Ga5H9 (I4mm), at 0.5 GPa by HSE06+D3 -> unit-cell parameter a 8.599 Å, crystal density 2.659 g/cc, average distance from each atom to its closest neighbor 1.594 Å, shortest center-to-vertex distance in the Ga coordination polyhedron 1.516 Å, maximum first-shell Ga–neighbour separation r_max 1.529 Å
Ti (R-3m) by r2SCAN meta-GGA -> unit-cell parameter a 2.926 Å, c lattice constant 21.07 Å, crystal density 4.577 g/cc, average distance from each atom to its closest neighbor 2.875 Å [lab value: Ti (α, hexagonal, P63/mmc): density 4.5 g/cm³]
TiMoSe2Te2 (P3m1), +2.4% biaxial strain in the (0001) plane by r2SCAN+rVV10 -> unit-cell parameter a 3.602 Å, c lattice constant 13.30 Å, crystal density 6.187 g/cc, average distance from each atom to its closest neighbor 2.640 Å, shortest center-to-vertex distance in the Se coordination polyhedron 2.555 Å, maximum first-shell Se–neighbour separation r_max 2.589 Å
In2PbCl2Br2 (C2/m) by r2SCAN+rVV10 -> unit-cell parameter a 15.28 Å, b-axis lattice constant 4.269 Å, c lattice constant 7.681 Å, crystal density 4.828 g/cc, average distance from each atom to its closest neighbor 2.979 Å, conventional unit cell angle β 113.6 deg
Pt3HgIn2 (P4/mmm) by r2SCAN meta-GGA -> unit-cell parameter a 3.063 Å, c lattice constant 11.37 Å, crystal density 15.81 g/cc, average distance from each atom to its closest neighbor 2.843 Å, shortest center-to-vertex distance in the Pt coordination polyhedron 2.808 Å, maximum first-shell Pt–neighbour separation r_max 3.063 Å
Ba2WInO6 (Fm-3m) by r2SCAN meta-GGA -> unit-cell parameter a 8.276 Å, crystal density 7.844 g/cc, average distance from each atom to its closest neighbor 2.186 Å
Pb3WO6 (Fm-3m), at 1.5 GPa by r2SCAN meta-GGA -> unit-cell parameter a 8.572 Å, crystal density 9.504 g/cc, average distance from each atom to its closest neighbor 2.185 Å, shortest center-to-vertex distance in the Pb coordination polyhedron 2.372 Å, maximum first-shell Pb–neighbour separation r_max 3.039 Å, volumetric change -1.208 %
PbSnZnSe3 (I4mm), at 4 GPa by r2SCAN meta-GGA -> unit-cell parameter a 4.134 Å, c lattice constant 17.01 Å, crystal density 7.180 g/cc, average distance from each atom to its closest neighbor 2.594 Å, shortest center-to-vertex distance in the Zn coordination polyhedron 2.437 Å, maximum first-shell Zn–neighbour separation r_max 2.480 Å
CoNiAl2 (I4/mmm) by r2SCAN meta-GGA -> unit-cell parameter a 3.973 Å, c lattice constant 11.67 Å, crystal density 6.188 g/cc, average distance from each atom to its closest neighbor 2.445 Å
La2CoAg (P2_1/m), +1.5% uniaxial strain along [010] by r2SCAN meta-GGA -> unit-cell parameter a 5.815 Å, b-axis lattice constant 4.614 Å, c lattice constant 8.073 Å, crystal density 7.264 g/cc, average distance from each atom to its closest neighbor 2.715 Å, shortest center-to-vertex distance in the La coordination polyhedron 2.552 Å
La2Pd2Ag (Cmmm), -3% biaxial strain in the (001) plane by r2SCAN meta-GGA -> unit-cell parameter a 4.080 Å, b-axis lattice constant 14.52 Å, c lattice constant 4.016 Å, crystal density 8.352 g/cc, average distance from each atom to its closest neighbor 2.829 Å, shortest center-to-vertex distance in the La coordination polyhedron 2.984 Å
NaIn2GaI4 (P2/m) by DFT (PBEsol) -> unit-cell parameter a 8.062 Å, b-axis lattice constant 4.646 Å, c lattice constant 8.201 Å, crystal density 4.748 g/cc, average distance from each atom to its closest neighbor 3.265 Å, conventional unit cell angle β 109.1 deg
η-AuSn4 (Ccce), +2.4% uniaxial strain along [100] by r2SCAN meta-GGA -> unit-cell parameter a 6.648 Å, b-axis lattice constant 11.85 Å, c lattice constant 6.524 Å, crystal density 8.685 g/cc, average distance from each atom to its closest neighbor 2.897 Å, shortest center-to-vertex distance in the Au coordination polyhedron 2.897 Å [lab value: AuSn4 (Ccce): a = 6.516 Å (298 K, Bond X-ray diffractometry, on the paper's own axes); unstrained AuSn4 (η, PtSn4 type, Aea2): density 9.2 g/cm³]
La2YIn3Te6 (C2/m) by r2SCAN meta-GGA -> unit-cell parameter a 7.903 Å, b-axis lattice constant 13.68 Å, c lattice constant 8.488 Å, crystal density 5.623 g/cc, average distance from each atom to its closest neighbor 3.212 Å, conventional unit cell angle β 108.1 deg
ordered SrPb2O2Br0.5Cl1.5 (P1), -2% biaxial strain in the (001) plane by r2SCAN+rVV10 -> unit-cell parameter a 6.807 Å, b-axis lattice constant 6.874 Å, c lattice constant 7.883 Å, crystal density 6.301 g/cc, average distance from each atom to its closest neighbor 2.467 Å, shortest center-to-vertex distance in the Cl coordination polyhedron 2.850 Å
ordered Pd4Te0.5Se0.5 (C2), +1% biaxial strain in the (001) plane by r2SCAN meta-GGA -> unit-cell parameter a 9.892 Å, b-axis lattice constant 4.963 Å, c lattice constant 8.074 Å, crystal density 10.88 g/cc, average distance from each atom to its closest neighbor 2.573 Å, shortest center-to-vertex distance in the Se coordination polyhedron 2.424 Å
Pd6Pt (C2/m) by r2SCAN meta-GGA -> unit-cell parameter a 8.740 Å, b-axis lattice constant 3.918 Å, c lattice constant 6.177 Å, crystal density 13.22 g/cc, average distance from each atom to its closest neighbor 2.756 Å, conventional unit cell angle β 98.20 deg
C14H16Cu2N8S4 (P-1), at 2 GPa by r2SCAN+D3(BJ) -> unit-cell parameter a 6.875 Å, b-axis lattice constant 8.114 Å, c lattice constant 8.565 Å, crystal density 2.147 g/cc, average distance from each atom to its closest neighbor 1.223 Å, shortest center-to-vertex distance in the C coordination polyhedron 1.077 Å [lab value: C14H16Cu2N8S4 (P-1): a = 7.668, b = 8.251, c = 8.861 Å (100 K, X-ray diffraction, on the paper's own axes)]
Mn3Sn (Fm-3m) by DFT (PBEsol) (remark: not the ground state) -> unit-cell parameter a 6.027 Å, crystal density 8.602 g/cc, average distance from each atom to its closest neighbor 2.610 Å, shortest center-to-vertex distance in the Mn coordination polyhedron 2.610 Å, maximum first-shell Mn–neighbour separation r_max 2.610 Å
PbHgSTe (R3m), at 0.5 GPa by r2SCAN meta-GGA -> unit-cell parameter a 4.277 Å, c lattice constant 41.29 Å, crystal density 8.644 g/cc, average distance from each atom to its closest neighbor 2.962 Å, Hg-site bond length averaged over the 6 nearest neighbours 2.992 Å
Ag8Li (P-3m1), -2.25% uniaxial strain along [0001] by r2SCAN meta-GGA -> unit-cell parameter a 2.924 Å, c lattice constant 20.52 Å, crystal density 9.511 g/cc, average distance from each atom to its closest neighbor 2.815 Å, shortest center-to-vertex distance in the Ag coordination polyhedron 2.726 Å, maximum first-shell Ag–neighbour separation r_max 2.924 Å
massicot (PbO) by r2SCAN+D3(BJ) -> unit-cell parameter a 5.937 Å, b-axis lattice constant 5.531 Å, c lattice constant 4.723 Å, crystal density 9.561 g/cc, average distance from each atom to its closest neighbor 2.233 Å [lab value: a = 5.489, b = 5.891, c = 4.775 Å (diffraction, on the paper's own axes), density 9.64 g/cm³ (massicot (orthorhombic))]
MgCoO2 (Pmmm) by DFT (PBEsol) -> unit-cell parameter a 2.892 Å, b-axis lattice constant 2.988 Å, c lattice constant 4.216 Å, crystal density 5.253 g/cc, average distance from each atom to its closest neighbor 2.079 Å
Mo3Co4Sn2 (P-3m1) by r2SCAN meta-GGA -> unit-cell parameter a 4.313 Å, c lattice constant 8.042 Å, crystal density 9.756 g/cc, average distance from each atom to its closest neighbor 2.623 Å, shortest center-to-vertex distance in the Mo coordination polyhedron 2.619 Å, maximum first-shell Mo–neighbour separation r_max 3.078 Å